| Crystal | Space group | System | Theory | Remark | Result | observed |
|---|---|---|---|---|---|---|
| Ni3Te2 | P21/m | - | r2SCAN | - | mean atomic volume 17.3 Å³/atom | volume = 17.41 Å³/atom (diffraction) |
| LiYPtSn | F-43m | - | PBEsol | - | net spin moment 0.00 μB per atom | - |
| MgTaN2 | R-3m | - | r2SCAN | - | theoretical density 9.34 g/cm³; energy relative to the most stable decomposition products 95 meV atom⁻¹; energy of cohesion 6.08 eV atom⁻¹; DOS at E_F 0.25 per eV per atom | - |
| TlMgCl3 | Pnma | ion: Mn2+ | a hybrid's calculation of manganese's light (HSE06 ΔSCF on r2SCAN+U's structure, scaled to measurement) | - | emission energy E_em of Mn²⁺ 1.82 eV | - |
| TbNi4In | F-43m | - | r2SCAN | 4f moments left out | net spin moment 0.00 μB per atom | - |
| strontium in a 400 nm film of Ga19In17N36 with a doping density of 1×10^17 cm^-3 | - | - | SRH generation in a device model with HSE06 levels and capture coefficients | - | log₁₀ of the dark current density J_dark -14.3 A/cm² | - |
| LaNi2Si2 | I4/mmm | (103) face, non-spin-polarized | r2SCAN | - | work function Φ 3.83 eV | - |
| Sc2ZrTi2N5 | C2/m | - | r2SCAN | - | net spin moment 0.00 μB per atom | - |
| Tl2SnCl4F2 | C2/m | - | r2SCAN+rVV10 | - | theoretical density 5.41 g/cm³; energy relative to the most stable decomposition products 22 meV atom⁻¹; energy of cohesion 3.37 eV atom⁻¹ | - |
| selenium in +1.3%-strained Al48N48 | - | - | Our DFT code (r2SCAN, Freysoldt) | - | ε(+/−) depth -0.0404 eV; photoionisation energy 0.563 eV | - |
| Ba3P2 | Pnma | - | r2SCAN+rVV10 | - | mean atomic volume 34.8 Å³/atom | - |
| CdTe containing 10^18 Na atoms/cm³, grown at 600 °C and anion richness 1 (0 = anion-poor, 1 = anion-rich) | - | - | VASP (PBEsol) | - | base-10 logarithm of the hole concentration per cm³ 17.86 | - |